a free-standing (110) film of 4 cation layers cut from rutile (P42/mnm) TiO2, 2×1 cell, with 5 H2O taken up on each face per 38 Å² cell
functional: r²SCAN+rVV10
remark: not checked against measurements; some molecules are loosely bound and turn easily; sensitive to the arrangement of H; the k-mesh can miss a band edge
electron affinity (from the bulk band edge, mean of both faces): 4.44 eV

amorphous SiO2 with 4.1 OH per nm², band of the Si-O stretch of OH bonded to Si (mixed with the motion of the slab's own bonds; the higher in wavenumber of 2 such; 2 modes per cell) at the reacting site after the step O-H* + SiMe3(NMe2) → O-SiMe2(NMe2)* + CH4, 1.5 nm² cell
functional: r²SCAN+rVV10
remark: one small patch, and a learned potential made the glass; noisy force constants; the product may have lower forms
Cartesian force constant between the bond's two atoms (along the bond): 29.8 eV/Å²
share of the named motion in the band: 68 %

Mg in hcp Ru at the symmetric tilt grain boundary with boundary plane (112̄1) and rotation axis [11̄00], Γ = 1/0.84 atoms/nm²
functional: r2SCAN
remark: only its sign was checked against measurements; the host has moments that may be an artifact
Rice-Wang change in the work of separation per solute atom (negative if embrittling) (solute left where the cleavage finds it): -1.18 eV
change in the work of separation per area (solute left where the cleavage finds it): -0.23 J/m²

the reaction CH2NC* → CH2* + CN* on Al/Rh-terminated RhAl(110)
functional: r²SCAN+rVV10//rev-vdW-DF2
remark: not checked against measurements
reaction energy (each species adsorbed separately): -0.19 eV

rearranged bare β-Ga₂O₃(010) after HCl adsorption to a coverage of 5.1 nm⁻², removal of one surface atom as GaCl3(g), periodic surface cell, 1.37 nm² in area
functional: r²SCAN+rVV10
remark: not checked against measurements; a rebuilt layer, which a real surface needn't reach; an upper bound
removal energy (at the easiest site found, with any ligands taken from the surface): 4.31 eV

In₂O₃ (Ia-3) at a substitutional Sc doping level of 1.9×10²¹/cm³ (6.25% of In positions), periodic array of neutral dopants, site beside 6 O, at the undoped r2SCAN lattice, site symmetry 2
functional: r2SCAN
remark: not checked against measurements; another form is close in energy, and other methods may prefer it
mean nearest-neighbor distance of Sc: 2.149 Å
shortest nearest-neighbor distance of Sc: 2.096 Å
longest nearest-neighbor distance of Sc: 2.205 Å
displacement of Sc from the lattice site: 0.00 Å
mean nearest-neighbor distance of the replaced atom in the undoped host: 2.189 Å
mean linear lattice strain if the cell were freed: -0.161 %

CH₂CCH(ads) → CHCCH(ads) + H(ads) on Si-terminated PtSi(011) (axes b < a < c)
functional: optB88-vdW//rev-vdW-DF2
remark: the same calculation in rev-vdW-DF2 missed its lab check
activation barrier from the adsorbed reactant: 1.06 eV

the gas-phase dissociative electron attachment e⁻ + MoOCl(OtBu) → MoOCl + OtBu⁻
functional: B2GP-PLYP-D3(BJ)//ωB97X-D3(BJ)
remark: not checked against measurements
thermochemical threshold energy at 0 K: 2.60 eV

NiAl (space group No. 221), one Br atom captured by the Al monovacancy, Br adjacent to 8 Ni and 6 Al
functional: RPBE on rescaled r²SCAN geometries
remark: not checked against measurements; the small cell strains the interstitial, raising its energy; the lone vacancy reconstructs, with one Ni atom moved from its own site to a site of Al
binding energy of interstitial Br to the vacancy (positive if they attract, without zero-point energy): 5.05 eV
binding energy of interstitial Br to the vacancy (positive if they attract, with zero-point energy from r2SCAN): 5.08 eV

gaseous MoCl5(SMe2)⁻, triplet, anion of: pentachloro(dimethyl sulfide)molybdenum
functional: PBE0-D3(BJ)//ωB97X-D3(BJ)
remark: the singlet is spin-contaminated, so the true gap is probably about twice this
electronic energy of the singlet relative to the triplet: 0.35 eV

aqueous cleavage of the Si-O bond of SiF3-OAs(OH)2 (a cluster model of arsenic-doped oxide) by HF with H3O⁺, 3 extra explicit H2O, [preassociated etchant] = 1 M, associative mechanism
functional: LC-ωPBE-D3(BJ)/SMD//B3LYP-D4
remark: this method missed its lab check
Gibbs energy of the third intermediate relative to the separated reactants (adduct, 25 °C): 5.2 kJ/mol
Gibbs energy of the fourth transition state relative to the separated reactants (Si-O breaks, 25 °C): 24.6 kJ/mol
Gibbs energy of the product complex relative to the separated reactants (25 °C): 3.6 kJ/mol

AlN(101̄0) surface with every top-layer Al capped by one OH and every top-layer N capped by one H, reaction O-H* + SiMe3(NMe2) → O-SiMe3* + HNMe2 (first ligand exchange), slab model with a 0.93 nm² lateral cell
functional: r²SCAN+rVV10
length of the new Si-O bond in the product: 1.64 Å

VSi₂ (space group No. 180), (112̄1) face, outer planes as cut: VSi2/Si/VSi/VSi2 at depths of 0.0/1.4/1.5/1.8 Å
functional: optB88-vdW//rev-vdW-DF2
remark: not checked against measurements
work function: 4.62 eV
experimental value: VSi2 (P6422): work function 4.63 eV (photoemission in ultrahigh vacuum)

CoH(PF₃)* → CoH* + PF₃* on Co(0001)
functional: optB88-vdW//rev-vdW-DF2
remark: the same calculation in rev-vdW-DF2 missed its lab check; a ligand is bound by another atom than usual
activation barrier from the adsorbed reactant: 0.47 eV

reaction H₂O + GeH₄ → H₂ + GeH₃(OH) in aqueous solution, pure water as a continuum only, non-dissociated solutes at 1 mol/L
functional: LC-ωPBE-D3(BJ)/SMD//B3LYP-D4
remark: checked against only a few measurements
Gibbs energy of reaction at 25 °C: 5.3 kJ/mol

Mo₃Si (space group No. 223), platinum substituting for molybdenum
functional: PBEsol
remark: not checked against measurements
formation energy relative to that of Pt's most stable site (extreme Mo-rich limit, where a native defect costs no energy): 2.88 eV
formation energy relative to that of Pt's most stable site (extreme Si-rich limit, where a native defect costs no energy): 0.00 eV
formation energy relative to that of Pt's most stable site (chemical potentials midway between their two extremes): 1.02 eV

clean m-HfO₂(1̄11), Cl atom (bonded to Hf of the surface) of reacted Si2Cl6 (split into Cl4Si2 (on Hf and O) and 2 × Cl (on Hf)), at a coverage of 0.76/nm²
functional: HSE06 ΔSCF on r²SCAN+rVV10 geometries
remark: its lab check passed, but had no case like this; other products may be lower
core-level Cl 2p3/2 binding energy (from the vacuum level of the adsorbate-free surface, calibrated to one measured line): 203.08 eV

In-doped tetragonal (P42/nmc) ZrO₂ with In on 6.25% of cation sites and compensating vacancies on 1.56% of O sites, coherent with the (001) plane of the polar phase at 0% biaxial strain, in its own most stable orientation, one SQS supercell (Zr₃₀In₂O₆₃)
functional: LDA
remark: the same calculation in r2SCAN+rVV10 missed its lab check
mean static permittivity (at fixed strain): 44.7
static permittivity normal to the film (at fixed strain, with its fourfold axis in the film's plane): 57.7
lowest principal static permittivity (at fixed strain): 20.4
middle principal static permittivity (at fixed strain): 54.3
highest principal static permittivity (at fixed strain): 59.4

electron-impact ion-pair formation from gas-phase Ge(GeH₃)Cl₃ giving Ge(GeH₃)Cl₂⁺ and Cl⁻
functional: r²SCAN-D4//ωB97X-D3(BJ)
remark: not checked against measurements
thermochemical threshold energy at 0 K: 7.79 eV

amorphous Si3N4 with 4.3 NH2 and 4.3 NH per nm², methanethiol adsorbed, 1.16 nm² cell
functional: ωB97M-V//r²SCAN+rVV10
remark: not checked against measurements; one patch of a glass that a learned potential made; the slab has a lower form
molecular adsorption energy (negative if bound): -0.57 eV

gaseous CaMe, name: methylcalcium
functional: binary-encounter-Bethe (BEB) theory on Hartree-Fock orbitals with an ωB97M-V threshold
remark: not checked against measurements
peak total electron-impact ionization cross section: 8.99 Å²
electron energy at the peak of the ionization cross section: 43 eV

H/Ge(100)-(2×1) at 1 ML coverage (one H on each dimerized Ge), band of the C-H stretch of CH2 bonded to C and N (mixed with the symmetric C-H stretch of CH3 bonded to N; antisymmetric C-H stretch of CH2 bonded to C and N; the lower in wavenumber of 2 such; one mode per cell) at the reacting site after the step Ge-H* + Hf(NEtMe)4 → Ge-Hf(NEtMe)3* + HNEtMe, computational cell 1.3 nm² in area
functional: r²SCAN+rVV10
remark: the product may have lower forms
harmonic wavenumber: 2949 cm-1
anharmonic wavenumber (Morse estimate): 2816 cm-1
harmonic wavenumber with D in place of H: 2150 cm-1

gas-phase dissociative ionization e⁻ + Se(SiMe3)F → Se(SiMe3)⁺ + F + 2 e⁻
functional: CCSD(T)//ωB97X-D3(BJ)
remark: not checked against measurements
thermochemical threshold energy at 0 K: 11.79 eV

hydroxylated monoclinic ZrO₂(1̄11) with 4.5 bridging OH nm⁻², HfCl4 adsorbed on a full inhibitor layer of trimethoxy(propyl)silane (bound by Si(nPr)(OMe)3 + H* → SiC5H13O2* + CH4O; 2.3 per nm²), less one molecule per cell,, 1.33 nm² supercell, gas pressure 10 Pa
functional: transition-state theory on HSE06-D3(BJ)//r²SCAN+rVV10
remark: not checked against measurements; with estimated vibrations
log10 of the equilibrium fractional coverage by the intact molecule, ignoring reactions (250 °C): 0.0